Within r²SCAN, Cd5TeS4 in I-4, tetragonal is found to have a cell volume per atom of 27.0 A^3/atom.
AlTi15N16 in Im-3m, cubic was studied in r²SCAN, where its cell volume per atom equals 9.4 A^3/atom.
Within r²SCAN, YFe2Al in Pmma, orthorhombic is found to have a cell volume per atom of 17.4 A^3/atom.
As measured, CuFeO2 (P63/mmc) has a volume of 11.42 Å³/atom (diffraction). hexagonal cuprous ferrite was studied in r2SCAN+U, where its cell volume per atom equals 11.5 A^3/atom.
Within r2SCAN+U, Sr2Ca2MnFe3O12 in Pm, monoclinic is found to have a cell volume per atom of 11.0 A^3/atom.
Mg2HgSe3 in Cc, monoclinic was studied in r²SCAN, where its cell volume per atom equals 27.2 A^3/atom.
When NaInBr4 (P212121) is measured, the volume is 32.80 Å³/atom (diffraction). NaInBr4 in P212121, orthorhombic was studied in r2SCAN+rVV10, where its cell volume per atom equals 31.3 A^3/atom.
Within r2SCAN+rVV10, LaGaSi in I41md, tetragonal is found to have a cell volume per atom of 22.2 A^3/atom.
Cu2CdSiSe3S in Pmn21 was studied in r²SCAN, where its cell volume per atom equals 21.6 A^3/atom.
Experiment gives NaSbF4 (P21/c) a volume of 15.83 Å³/atom (diffraction). Within r2SCAN+rVV10, NaSbF4 in P21/c is found to have a cell volume per atom of 14.7 A^3/atom.
Within r²SCAN, Fe4GaAl3 in Pmmm, orthorhombic is found to have a cell volume per atom of 12.7 A^3/atom.
MgHg4Te5 in I-4, tetragonal was studied in r2SCAN+rVV10, where its cell volume per atom equals 34.5 A^3/atom.
Within rVV10, 1T-zirconium ditelluride is found to have a cell volume per atom of 31.6 A^3/atom.
LiEu2Zn in P4/mmm was studied in r2SCAN+rVV10, where its cell volume per atom equals 28.1 A^3/atom.
ThCo2Ni3 in Cmmm, orthorhombic was studied in revTPSS, where its cell volume per atom equals 13.4 A^3/atom.
Within r2SCANh, SiTe8Se7O32 in P1, triclinic is found to have a cell volume per atom of 15.8 A^3/atom.